Compound; Space group; Case; Method; Remark; Result; observed
cubic boron arsenide; -; uniaxially strained by +0.8% along [110]; PBEsol on HSE06 bands + SOC; -; "isotropic average of the electron mobility at T = 300 K 1811 cm2/V·s; electron mobility parallel to the applied stress at 300 K 2669 cm2/V·s; average μ_e perpendicular to the stress direction at T = 300 K 1382 cm2/V·s; μ_p at 300 K (isotropic average) 3084 cm2/V·s; longitudinal hole mobility μ_h (along the stress, T = 300 K) 2347 cm2/V·s; 300 K mobility of holes averaged over directions perpendicular to the stress 3452 cm2/V·s"; -
Mg2ZnP2; P3m1, #156; -; PBEsol on HSE06 bands + SOC; -; "isotropic average of the electron mobility at T = 300 K 189.9 cm2/V·s; electron mobility (⊥ c, 300 K) 191.1 cm2/V·s; 300 K electron mobility along the crystallographic c-axis 187.4 cm2/V·s; μ_p at 300 K (isotropic average) 69.63 cm2/V·s; hole mobility in the ab plane at 300 K 32.09 cm2/V·s; μ_h (∥ c, 300 K) 144.7 cm2/V·s"; -
rock-salt magnesium oxide; -; uniaxially strained by -1% along [001]; PBEsol on HSE06 bands + SOC; -; "isotropic average of the electron mobility at T = 300 K 315.5 cm2/V·s; electron mobility parallel to the applied stress at 300 K 314.8 cm2/V·s; average μ_e perpendicular to the stress direction at T = 300 K 315.9 cm2/V·s"; unstrained MgO (rocksalt, Fm-3m): electron mobility = 10 cm²/(V s) (300 K, Hall mobility)
cinnabar (HgS); P3221; +3% biaxial strain in the (0001) plane; PBEsol on HSE06 bands + SOC; -; "isotropic average of the electron mobility at T = 300 K 40.61 cm2/V·s; mean electron mobility in the plane of strain at 300 K 33.08 cm2/V·s; cross-plane electron mobility (normal to the strained plane, 300 K) 55.66 cm2/V·s"; unstrained HgS (cinnabar (α, hexagonal), P3121): electron mobility = 45 cm²/(V s)
chalcopyrite In0.5Ga0.5P; -; -; PBEsol on HSE06 bands + SOC; -; "isotropic average of the electron mobility at T = 300 K 3259 cm2/V·s; electron mobility (⊥ c, 300 K) 3286 cm2/V·s; 300 K electron mobility along the crystallographic c-axis 3205 cm2/V·s; μ_p at 300 K (isotropic average) 188.0 cm2/V·s; hole mobility in the ab plane at 300 K 185.1 cm2/V·s; μ_h (∥ c, 300 K) 193.7 cm2/V·s"; In0.5Ga0.5P (alloy, F-43m): electron mobility = 3000 cm²/(V s) (2e+15 carriers per cm³, 300 K, undoped, n-type), electron mobility = 3000 cm²/(V s) (2e+15 carriers per cm³, 300 K, n-type, undoped), hole mobility = 40 cm²/(V s) (1e+18 carriers per cm³, 300 K, p-type, Zn-doped)
ordered Ge0.5Si0.5C; R3m, #160; applied [1-100]–[0001] shear of +3.6%; PBEsol on HSE06 bands + SOC; doubtful; "isotropic average of the electron mobility at T = 300 K 856.9 cm2/V·s; μ_p at 300 K (isotropic average) 336.5 cm2/V·s"; -
SnGeSi4; P3m1, #156; -; PBEsol on HSE06 bands + SOC; -; "isotropic average of the electron mobility at T = 300 K 840.6 cm2/V·s; electron mobility (⊥ c, 300 K) 888.8 cm2/V·s; 300 K electron mobility along the crystallographic c-axis 744.1 cm2/V·s; μ_p at 300 K (isotropic average) 2201 cm2/V·s; hole mobility in the ab plane at 300 K 3042 cm2/V·s; μ_h (∥ c, 300 K) 520.5 cm2/V·s"; -
wurtzite InP; P63mc; +0.5% uniaxial strain along [1-100]; PBEsol on HSE06 bands + SOC; -; "isotropic average of the electron mobility at T = 300 K 3684 cm2/V·s; electron mobility parallel to the applied stress at 300 K 3542 cm2/V·s; average μ_e perpendicular to the stress direction at T = 300 K 3754 cm2/V·s; μ_p at 300 K (isotropic average) 162.0 cm2/V·s; longitudinal hole mobility μ_h (along the stress, T = 300 K) 118.9 cm2/V·s; 300 K mobility of holes averaged over directions perpendicular to the stress 183.6 cm2/V·s"; "unstrained InP (F-43m): hole mobility = 150 cm²/(V s) (295 K); unstrained InP (sphalerite, F-43m): electron mobility = 4600 cm²/(V s) (298 K)"
cubic cadmium selenide; F-43m, #216; ε_biax = +2.4% in the (110) plane; PBEsol on HSE06 bands + SOC; -; "isotropic average of the electron mobility at T = 300 K 722.5 cm2/V·s; mean electron mobility in the plane of strain at 300 K 725.0 cm2/V·s; cross-plane electron mobility (normal to the strained plane, 300 K) 717.4 cm2/V·s; μ_p at 300 K (isotropic average) 62.44 cm2/V·s; μ_h (strain-plane average, 300 K) 34.28 cm2/V·s; hole mobility perpendicular to the strained plane at 300 K 118.8 cm2/V·s"; "unstrained CdSe (zincblende, F-43m): hole mobility = 10 cm²/(V s) (intrinsic); unstrained CdSe (β, F-43m): electron mobility = 500 cm²/(V s) (single crystal, 300 K, largest measured, nearly pure)"
ordered Mg0.25Zn0.75O; I-42m, #121; -; PBEsol on HSE06 bands + SOC; -; "isotropic average of the electron mobility at T = 300 K 217.2 cm2/V·s; electron mobility (⊥ c, 300 K) 218.2 cm2/V·s; 300 K electron mobility along the crystallographic c-axis 215.0 cm2/V·s; electron mobility parallel to the applied stress at 300 K 218.2 cm2/V·s; average μ_e perpendicular to the stress direction at T = 300 K 216.6 cm2/V·s"; -
wurtzite aluminum phosphide; -; 2 GPa; PBEsol on HSE06 bands + SOC; -; "isotropic average of the electron mobility at T = 300 K 344.6 cm2/V·s; electron mobility (⊥ c, 300 K) 448.3 cm2/V·s; 300 K electron mobility along the crystallographic c-axis 137.0 cm2/V·s; μ_p at 300 K (isotropic average) 110.4 cm2/V·s; hole mobility in the ab plane at 300 K 122.7 cm2/V·s; μ_h (∥ c, 300 K) 85.74 cm2/V·s"; "AlP (phase not stated) at ambient pressure: electron mobility = 80 cm²/(V s) (300 K, maximum (intrinsic or purest) value); AlP (sphalerite) at ambient pressure: electron mobility = 80 cm²/(V s) (298 K); AlP (zincblende, F-43m) at ambient pressure: electron mobility = 80 cm²/(V s) (300 K, high purity)"
SnZnSe2; R3m, #160; -; PBEsol on HSE06 bands + SOC; -; "isotropic average of the electron mobility at T = 300 K 537.7 cm2/V·s; electron mobility (⊥ c, 300 K) 515.8 cm2/V·s; 300 K electron mobility along the crystallographic c-axis 581.6 cm2/V·s; μ_p at 300 K (isotropic average) 124.6 cm2/V·s; hole mobility in the ab plane at 300 K 69.28 cm2/V·s; μ_h (∥ c, 300 K) 235.3 cm2/V·s"; -
AlBN2; Pc, #7; -; PBEsol on HSE06 bands + SOC; -; "isotropic average of the electron mobility at T = 300 K 233.9 cm2/V·s; electron mobility parallel to the applied stress at 300 K 306.1 cm2/V·s; average μ_e perpendicular to the stress direction at T = 300 K 197.9 cm2/V·s"; -
ScAgSSe; R3m, #160; -; PBEsol on HSE06 bands + SOC; -; "isotropic average of the electron mobility at T = 300 K 30.64 cm2/V·s; electron mobility (⊥ c, 300 K) 32.94 cm2/V·s; 300 K electron mobility along the crystallographic c-axis 26.05 cm2/V·s; μ_p at 300 K (isotropic average) 89.50 cm2/V·s; hole mobility in the ab plane at 300 K 99.55 cm2/V·s; μ_h (∥ c, 300 K) 69.41 cm2/V·s"; -
ordered Sc0.5Al0.5N; P4/nmm, #129; -; PBEsol on HSE06 bands + SOC; doubtful; "isotropic average of the electron mobility at T = 300 K 224.6 cm2/V·s; electron mobility (⊥ c, 300 K) 335.9 cm2/V·s; μ_p at 300 K (isotropic average) 156.2 cm2/V·s; hole mobility in the ab plane at 300 K 182.7 cm2/V·s"; -
GeSi2; P-3m1, #164; 1.5 GPa; PBEsol on HSE06 bands + SOC; doubtful; "isotropic average of the electron mobility at T = 300 K 1357 cm2/V·s; electron mobility (⊥ c, 300 K) 1377 cm2/V·s; 300 K electron mobility along the crystallographic c-axis 1317 cm2/V·s; μ_p at 300 K (isotropic average) 1300 cm2/V·s; hole mobility in the ab plane at 300 K 1438 cm2/V·s; μ_h (∥ c, 300 K) 1024 cm2/V·s"; -
cubic cesium potassium antimonide; -; ε_biax = -3% in the (001) plane; PBEsol on HSE06 bands + SOC; -; "isotropic average of the electron mobility at T = 300 K 215.4 cm2/V·s; mean electron mobility in the plane of strain at 300 K 197.8 cm2/V·s; cross-plane electron mobility (normal to the strained plane, 300 K) 250.8 cm2/V·s"; -
LiBeZrAu; F-43m, #216; -; PBEsol on HSE06 bands + SOC; -; "isotropic average of the electron mobility at T = 300 K 74.85 cm2/V·s; μ_p at 300 K (isotropic average) 31.73 cm2/V·s"; -
chalcopyrite BeSiN2; I-42d; +1.5% biaxial strain in the (100) plane; PBEsol on HSE06 bands + SOC; doubtful; "isotropic average of the electron mobility at T = 300 K 1089 cm2/V·s; mean electron mobility in the plane of strain at 300 K 1315 cm2/V·s"; -
NaGeP; R3m, #160; -; PBEsol on HSE06 bands + SOC; -; "isotropic average of the electron mobility at T = 300 K 225.1 cm2/V·s; electron mobility (⊥ c, 300 K) 275.9 cm2/V·s; 300 K electron mobility along the crystallographic c-axis 123.6 cm2/V·s; μ_p at 300 K (isotropic average) 34.76 cm2/V·s; hole mobility in the ab plane at 300 K 5.381 cm2/V·s; μ_h (∥ c, 300 K) 93.52 cm2/V·s"; -
ordered Ge0.25Si0.75; Cmcm, #63; ε_biax = -1.5% in the (001) plane; PBEsol on HSE06 bands + SOC; doubtful; "isotropic average of the electron mobility at T = 300 K 1205 cm2/V·s; mean electron mobility in the plane of strain at 300 K 690.5 cm2/V·s; cross-plane electron mobility (normal to the strained plane, 300 K) 2233 cm2/V·s; μ_p at 300 K (isotropic average) 1757 cm2/V·s; μ_h (strain-plane average, 300 K) 2391 cm2/V·s; hole mobility perpendicular to the strained plane at 300 K 488.2 cm2/V·s"; -
Sr2AuP; R-3m, #166; -; PBEsol on HSE06 bands + SOC; doubtful; "isotropic average of the electron mobility at T = 300 K 220.7 cm2/V·s; electron mobility (⊥ c, 300 K) 204.7 cm2/V·s; 300 K electron mobility along the crystallographic c-axis 252.7 cm2/V·s"; -
InAl2As3; I-4m2, #119; -; PBEsol on HSE06 bands + SOC; -; "isotropic average of the electron mobility at T = 300 K 3273 cm2/V·s; electron mobility (⊥ c, 300 K) 3292 cm2/V·s; 300 K electron mobility along the crystallographic c-axis 3235 cm2/V·s; μ_p at 300 K (isotropic average) 285.1 cm2/V·s; hole mobility in the ab plane at 300 K 318.9 cm2/V·s; μ_h (∥ c, 300 K) 217.7 cm2/V·s"; -
ordered Mg0.5Cd0.5S; P3m1, #156; -; PBEsol on HSE06 bands + SOC; -; "isotropic average of the electron mobility at T = 300 K 261.4 cm2/V·s; electron mobility (⊥ c, 300 K) 272.1 cm2/V·s; 300 K electron mobility along the crystallographic c-axis 239.8 cm2/V·s; μ_p at 300 K (isotropic average) 17.05 cm2/V·s; hole mobility in the ab plane at 300 K 22.12 cm2/V·s; μ_h (∥ c, 300 K) 6.907 cm2/V·s"; -